{"formula": "rhombohedral Cd1 Cs2 P2 Rb2", "sg": "R-3m", "xc": "SCAN+rVV10", "mean atomic volume [Å3/atom]": 42.1}
{"formula": "triclinic ordered Si0.625Ge0.375", "sg": "P1", "xc": "HSE06 hybrid DFT", "mean atomic volume [Å3/atom]": 19.1}
{"formula": "cubic Al1 Ir1 Mg1 Ru1", "sg": "F-43m", "xc": "TM", "mean atomic volume [Å3/atom]": 13.8}
{"formula": "tetragonal F4 Ta1", "sg": "I4/mmm", "case": "(001) plane strained biaxially by -3%", "xc": "r2SCAN+rVV10+SOC", "mean atomic volume [Å3/atom]": 11.9}
{"formula": "rhombohedral BiAlO3", "case": "(11-20) plane strained biaxially by +1.6%", "xc": "TM", "mean atomic volume [Å3/atom]": 11.2}
{"formula": "tetragonal Au1 Ba1 Ge2 In1", "sg": "I4mm", "xc": "DFT (PBEsol)", "mean atomic volume [Å3/atom]": 23.9}
{"formula": "triclinic Bi1 O12 Sb5 W1", "sg": "P1", "xc": "MACE-MPA-0 (machine-learned potential)", "mean atomic volume [Å3/atom]": 17.1}
{"formula": "LiTiZnGa", "sg": "Pmmm", "xc": "DFT (PBEsol)", "mean atomic volume [Å3/atom]": 14.7}
{"formula": "orthorhombic O2 Sr1", "sg": "Immm", "case": "uniaxial [100] strain of -2%", "xc": "DFT (PBEsol)", "mean atomic volume [Å3/atom]": 14.9, "observed": "unstrained O2 Sr1 (I4/mmm): volume 13.76 Å³/atom (diffraction)"}
{"formula": "chalcopyrite CuAlSe2", "case": "(100) plane strained biaxially by +2%", "xc": "SevenNet-0 (machine-learned potential)", "mean atomic volume [Å3/atom]": 22.5, "observed": "unstrained CuAlSe2 (I-42d): volume 21.54 Å³/atom (diffraction)"}
{"formula": "tetragonal ordered Mg0.5Cd0.25Zn0.25Se", "sg": "P-4m2", "case": "(110) plane strained biaxially by -1%", "xc": "DFT (PBEsol)", "mean atomic volume [Å3/atom]": 25.5}
{"formula": "tetragonal In1 Ru1 Sc2", "sg": "P4/mmm", "xc": "MS2", "mean atomic volume [Å3/atom]": 19.2, "observed": "volume 19.23 Å³/atom (293 K, diffraction)"}
{"formula": "monoclinic C3 N2 Zr6", "sg": "C2/m", "xc": "r2SCAN meta-GGA", "mean atomic volume [Å3/atom]": 13.9}
{"formula": "La6Sb3Se2S", "sg": "C2/m", "case": "+1.5% uniaxial strain along [010]", "xc": "CHGNet 0.3.0 (machine-learned potential)", "mean atomic volume [Å3/atom]": 31.4}
{"formula": "rhombohedral Hg1 O1", "sg": "R3m", "xc": "SCAN+rVV10", "mean atomic volume [Å3/atom]": 17.2, "observed": "Hg1 O1 (Imm2): volume 16.13 Å³/atom (diffraction)"}
{"formula": "tetragonal Ag1 As1 Bi2 S2", "sg": "I-4m2", "case": "at 1 gigapascals", "xc": "HSE06 hybrid DFT", "mean atomic volume [Å3/atom]": 27.5}
{"formula": "rhombohedral B1 Ga2 In1 P4", "sg": "R3m", "case": "(0001) plane strained biaxially by +0.5%", "xc": "r2SCAN meta-GGA", "mean atomic volume [Å3/atom]": 19.6}
{"formula": "cubic ordered V3Sn0.5Ge0.5", "sg": "Pm-3", "xc": "TM", "mean atomic volume [Å3/atom]": 14.2}
{"formula": "hexagonal Ag1 Al3 Si2 Zr3", "sg": "P-62m", "xc": "DFT (PBEsol)", "mean atomic volume [Å3/atom]": 17.0}
{"formula": "orthorhombic Fe2 Ni1 Si1", "sg": "Imm2", "xc": "SevenNet-0 (machine-learned potential)", "mean atomic volume [Å3/atom]": 11.1}
{"formula": "tetragonal Au4 Nb1", "sg": "I4/m", "xc": "r2SCAN meta-GGA", "mean atomic volume [Å3/atom]": 17.4}
{"formula": "hexagonal Au1 Pt1", "sg": "P-6m2", "xc": "DFT-LDA", "mean atomic volume [Å3/atom]": 19.4}
{"formula": "orthorhombic Ag2 Al1 Ba1 Sn1", "sg": "Imm2", "xc": "DFT (PBEsol)", "mean atomic volume [Å3/atom]": 24.4}
{"formula": "cubic In1 Ir1 Mg1 Zr1", "sg": "F-43m", "xc": "MACE-MPA-0+D3(BJ) (machine-learned potential)", "mean atomic volume [Å3/atom]": 17.6}